DFT results

Compound, Space group, expt., Method, Result
Li4MoO5, C2/c, -, r2SCAN+U, calculated E_g (direct) 2.58 eV
PtSnSe, R3, -, hybrid DFT (HSE06), calculated E_g (direct) 1.19 eV
Mg3(SeO4)2F2, P21/c, -, hybrid DFT (HSE06), calculated E_g (direct) 6.17 eV; density ρ 3.39 g/cm3; decomposition energy (negative if stable) 1 meV atom⁻¹
Mg3N2, R-3c, Mg3N2 (Ia-3): band gap 2.8 eV, DFT (r2SCAN), calculated E_g (direct) 1.82 eV
Ca2Te7O16, C2, -, hybrid DFT (HSE06), calculated E_g (direct) 4.17 eV; calculated E_g (with SOC) 4.03 eV; density ρ 4.67 g/cm3; decomposition energy (negative if stable) 68 meV atom⁻¹
Y3AlS6, Cmc21, -, HSE06+D3, calculated E_g (direct) 3.15 eV; density ρ 3.71 g/cm3; decomposition energy (negative if stable) 19 meV atom⁻¹
cubic Sc2O3, Ia-3, band gap 5.9 eV (single crystal), DFT (r2SCAN), calculated E_g (direct) 4.43 eV
hexagonal ZnIn2S4, P-3m1, "ZnIn2S4 (hexagonal, P63mc): band gap 2.4 eV (powder, UV-vis diffuse reflectance)", hybrid DFT (HSE06), calculated E_g (direct) 1.05 eV
Cd2Sn2AsP3, C2, -, hybrid DFT (HSE06), calculated E_g (direct) 0.97 eV
InSnAsSe, R3m, -, hybrid DFT (HSE06), calculated E_g (direct) 1.13 eV; density ρ 5.09 g/cm3
ZrSeS2, P21/m, -, r2SCAN+rVV10, calculated E_g (direct) 1.20 eV
Ca2SnSiO4I2, P-1, -, r2SCAN+rVV10, calculated E_g (direct) 3.20 eV
RaNiO3, R-3m, -, hybrid DFT (HSE06), calculated E_g (direct) 1.60 eV
CaBiSbO6, P312, -, hybrid DFT (HSE06), calculated E_g (direct) 3.50 eV; calculated E_g (with SOC) 3.26 eV
Cs4SnO4, P-43n, -, hybrid DFT (HSE06), calculated E_g (direct) 4.37 eV; calculated E_g (with SOC) 4.36 eV
K6Mg3As4S13, R3c, -, hybrid DFT (HSE06), calculated E_g (direct) 3.20 eV; density ρ 2.30 g/cm3; decomposition energy (negative if stable) 37 meV atom⁻¹